DFT results

## KTlS3 (Cmc21), +1.12% shear strain between [001] and [010]
DFT-PBEsol results
theoretical lowest direct bandgap: 0.810 eV

## Ag2ZnGeSe4 (I-4)
hybrid DFT (HSE06) results
theoretical lowest direct bandgap: 1.256 eV

## Pb7S2Se2Te3 (C2/m, No. 12)
optPBE-vdW results
theoretical lowest direct bandgap: 0.590 eV

## FrNa2I2Br (Cm, No. 8)
r2SCAN0 results
theoretical lowest direct bandgap: 5.111 eV

## SnGe5N8 (F-43m, No. 216), +1.6% biaxial strain in the (001) plane
DFT-PBEsol results
theoretical lowest direct bandgap: 1.512 eV

## BiGaF6 (R-3, No. 148), +1% biaxial strain in the (11-20) plane
PBE0+SOC results
theoretical lowest direct bandgap: 6.735 eV

## cristobalite-type aluminium orthophosphate (I-4, No. 82), -3% biaxial strain in the (001) plane, other dimensions held
r2SCAN+rVV10 results
theoretical lowest direct bandgap: 6.713 eV

## MgZn4O5 (I4/mmm, No. 139), -0.75% biaxial strain in the (100) plane
rMS-RPBEl results
theoretical lowest direct bandgap: 2.690 eV
experiment: Zn0.8Mg0.2O (alloy, Fm-3m): smallest direct gap 4.73 eV (film, abstract says band gap)

## GaAl2N3 (P6_3mc, No. 186), +0.5% biaxial strain in the (0001) plane
hybrid DFT (HSE06) results
theoretical lowest direct bandgap: 4.553 eV
experiment: GaAl2N3 (alloy, P63mc): band gap 4.87 eV (film, optical transmittance and reflectance)

## CsRb2AgF4 (Imm2, No. 44)
hybrid DFT (HSE06) results
theoretical lowest direct bandgap: 3.997 eV

## Ca2LaNbO6 (R3, No. 146)
r2SCANh results
theoretical lowest direct bandgap: 5.167 eV

## wurtzite BeO (P63mc), +3.6% uniaxial strain along [1-100], other dimensions held
DFT (LDA) results
theoretical lowest direct bandgap: 7.148 eV
experiment: unstrained BeO (P63mc): band gap 10.59 eV (ground-state structure, not zinc-blende)

## MgCdHg2Te4 (Cm, No. 8)
hybrid DFT (HSE06) results
theoretical lowest direct bandgap: 0.802 eV

## CsLiSnBr4Cl2 (C2, No. 5), -3% biaxial strain in the (001) plane
DFT-PBEsol results
theoretical lowest direct bandgap: 2.232 eV

## PbMgS2 (R-3m, No. 166)
hybrid DFT (HSE06) results
theoretical lowest direct bandgap: 2.017 eV

## bct elemental silicon (I4/mmm, No. 139), +1.5% uniaxial strain along [001]
WC results
remark: doubtful: the gap is so narrow that the bands may be crossed or inverted
theoretical lowest direct bandgap: 0.077 eV
experiment: unstrained Si (Fd-3m): smallest direct gap 3.37 eV (298 K)

## Te (P3121)
GW (G₀W₀@r2SCAN) results
theoretical lowest direct bandgap: 1.098 eV
experiment: band gap 0.33 eV

## Y6MoO12 (R-3), +1.5% shear strain between [11-20] and [1-100]
hybrid DFT (HSE06) results
theoretical lowest direct bandgap: 3.710 eV

## As2SSe2 (R-3m, No. 166), +3% biaxial strain in the (0001) plane, other dimensions held
LAK results
theoretical lowest direct bandgap: 0.723 eV

## CsRbAg2S2 (P4mm, No. 99)
hybrid DFT (HSE06) results
theoretical lowest direct bandgap: 1.742 eV

## SrMgO2 (P4/nmm), on the lattice of BaMgO2
DFT (LDA) results
theoretical lowest direct bandgap: 2.918 eV

## PNO (I2_12_12_1, No. 24), -1.6% uniaxial strain along [100]
RS-DDH results
theoretical lowest direct bandgap: 8.610 eV

## MgB2C2 (I4/mcm)
hybrid DFT (HSE06) results
theoretical lowest direct bandgap: 2.040 eV

## Sr4PbTe5 (I4/m, No. 87)
mBEEF results
theoretical lowest direct bandgap: 2.000 eV

## BaScF5 (P4/mmm, No. 123)
B1WC results
theoretical lowest direct bandgap: 7.199 eV

## RbNbSe3 (Cmc2_1, No. 36), -1% biaxial strain in the (001) plane
r2SCANh results
theoretical lowest direct bandgap: 0.501 eV

## BaBiO2Br (I4mm, No. 107), on the lattice of BaBiO2I
evGW0@r2SCAN results
theoretical lowest direct bandgap: 3.535 eV

## NaIrS2 (P3m1, No. 156)
evGW0@r2SCAN results
theoretical lowest direct bandgap: 2.087 eV

## ZnO (zinc monoxide), +2.4% biaxial strain in the (10-10) plane, other dimensions held
DD-r2SCANH results
theoretical lowest direct bandgap: 3.107 eV
experiment: unstrained ZnO (P63mc): band gap 3.2 eV (300 K)

## Zn2AgInTe4 (I-42m, No. 121)
hybrid DFT (HSE06) results
theoretical lowest direct bandgap: 1.452 eV

## CdZnGeSe4 (I-4, No. 82), -1.2% uniaxial strain along [100]
hybrid DFT (HSE06) results
theoretical lowest direct bandgap: 1.831 eV

## Tl2WO4 (thallous tungstate) (I-42m, No. 121)
hybrid DFT (HSE06) results
theoretical lowest direct bandgap: 4.566 eV